We ran DFT-PBEsol on Nb4TiC5 [R-3m] and found that its density of states N(E) averaged over approximately E_F ± 0.2 eV is 0.301 states/eV per atom.
We ran DFT (r2SCAN) on Mn5Co [Amm2] and found that its density of states N(E) averaged over approximately E_F ± 0.2 eV is 1.215 states/eV per atom.
When BaPtN [P4_2/mmc] ([100]–[001] shear strain: +4.5%) is calculated with DFT-PBEsol, the density of states N(E) averaged over approximately E_F ± 0.2 eV is 0.283 states/eV per atom, the ΔE vs. the undeformed cell is 4.338 meV atom⁻¹ and the shear stress is 1.519 GPa.
When FeSi-type CrSi (-1.5% biaxial strain parallel to (110)) is calculated with vdW-DF (remark: doubtful: the average over energy may be far from the value at the Fermi level itself, and can even change the other way), the density of states N(E) averaged over approximately E_F ± 0.2 eV is 1.023 states/eV per atom.
We ran WC on Ca3Ag2In [P4/mmm] (remark: doubtful) and found that its density of states N(E) averaged over approximately E_F ± 0.2 eV is 0.680 states/eV per atom.
We ran OFR2 on Ti3NbCu2 [P4/mmm] (+1.2% biaxial strain parallel to (100)) and found that its density of states N(E) averaged over approximately E_F ± 0.2 eV is 1.477 states/eV per atom.
When BaAu2AlSn [P4/nmm] (at 1 GPa) is calculated with DFT (r2SCAN), the density of states N(E) averaged over approximately E_F ± 0.2 eV is 0.508 states/eV per atom.
We ran hybrid DFT (HSE06) on BaPdSn2 [Cmcm] and found that its density of states N(E) averaged over approximately E_F ± 0.2 eV is 0.416 states/eV per atom.
We ran WC on CaMn2Sb2 [P-3m1] (+3% biaxial strain in the (0001) plane) (remark: not the ground state) and found that its density of states N(E) averaged over approximately E_F ± 0.2 eV is 1.091 states/eV per atom, its spin polarisation in the vicinity of the Fermi level is -41.07 % and its highest spin magnetic moment among all atomic sites is 2.947 μ_B. In experiments on CaMn2Sb2 (P-3m1), the ordered moment is 3.38 μB (for Mn, by neutron diffraction, on a powder, where another study found 2.8 μB).
When V3Al [P6_3/mmc] is calculated with DFT (LDA), the density of states N(E) averaged over approximately E_F ± 0.2 eV is 1.610 states/eV per atom.
When TiSiGe [Fdd2] (+3% [100] uniaxial strain) is calculated with optB88-vdW, the density of states N(E) averaged over approximately E_F ± 0.2 eV is 0.357 states/eV per atom.
When Hf2CoNi3Si4 [Cm] is calculated with DFT-PBEsol, the density of states N(E) averaged over approximately E_F ± 0.2 eV is 0.682 states/eV per atom.
When Co2Pd3 [C2/m] is calculated with DFT (r2SCAN), the density of states N(E) averaged over approximately E_F ± 0.2 eV is 0.775 states/eV per atom, the spin polarisation in the vicinity of the Fermi level is -71.54 % and the highest spin magnetic moment among all atomic sites is 2.160 μ_B.
When Ba2CaRuSe6 [I4/m] is calculated with SOGGA, the density of states N(E) averaged over approximately E_F ± 0.2 eV is 0.699 states/eV per atom, the spin polarisation in the vicinity of the Fermi level is -13.51 % and the highest spin magnetic moment among all atomic sites is 0.178 μ_B.
When BaZnSi [P6_3/mmc] (+2.4% biaxial strain parallel to (10-10)) is calculated with AM05, the density of states N(E) averaged over approximately E_F ± 0.2 eV is 0.325 states/eV per atom.
When Co6AlGa [P4/mmm] is calculated with DFT (r2SCAN), the density of states N(E) averaged over approximately E_F ± 0.2 eV is 0.611 states/eV per atom, the spin polarisation in the vicinity of the Fermi level is -47.10 % and the highest spin magnetic moment among all atomic sites is 1.773 μ_B.
We ran DFT (LDA) on Mo2MnS2Se4 [P3m1] (remark: not the ground state) and found that its density of states N(E) averaged over approximately E_F ± 0.2 eV is 0.297 states/eV per atom, its spin polarisation in the vicinity of the Fermi level is 56.98 % and its highest spin magnetic moment among all atomic sites is 1.411 μ_B.
We ran DFT (LDA) on ZnIrF6 [R-3] and found that its density of states N(E) averaged over approximately E_F ± 0.2 eV is 0.850 states/eV per atom and its spin polarisation in the vicinity of the Fermi level is -79.20 %.
When In2Hf3N4 [P-3m1] is calculated with HSEsol, the density of states N(E) averaged over approximately E_F ± 0.2 eV is 0.156 states/eV per atom.
When Ta5Mn4Co [P4/mmm] is calculated with DFT (r2SCAN), the density of states N(E) averaged over approximately E_F ± 0.2 eV is 0.280 states/eV per atom, the spin polarisation in the vicinity of the Fermi level is 30.64 % and the highest spin magnetic moment among all atomic sites is 1.589 μ_B.
We ran DFT (r2SCAN) on VGe2 [P6222] (+2% biaxial strain in the (0001) plane, other dimensions held) (remark: doubtful: the average over energy may be far from the value at the Fermi level itself, and can even change the other way) and found that its density of states N(E) averaged over approximately E_F ± 0.2 eV is 0.574 states/eV per atom.
We ran DFT (r2SCAN) on Ag3SH2 [Immm] and found that its density of states N(E) averaged over approximately E_F ± 0.2 eV is 0.112 states/eV per atom.
We ran hybrid DFT (HSE06) on Pb [Pm-3n] (remark: doubtful: the k-mesh, or the interpolation on it, may be too coarse) and found that its density of states N(E) averaged over approximately E_F ± 0.2 eV is 0.551 states/eV per atom.
We ran hybrid DFT (HSE06) on Ni2CuTi5 [Imm2] (on the lattice of Ni2CuAl5) and found that its density of states N(E) averaged over approximately E_F ± 0.2 eV is 0.597 states/eV per atom.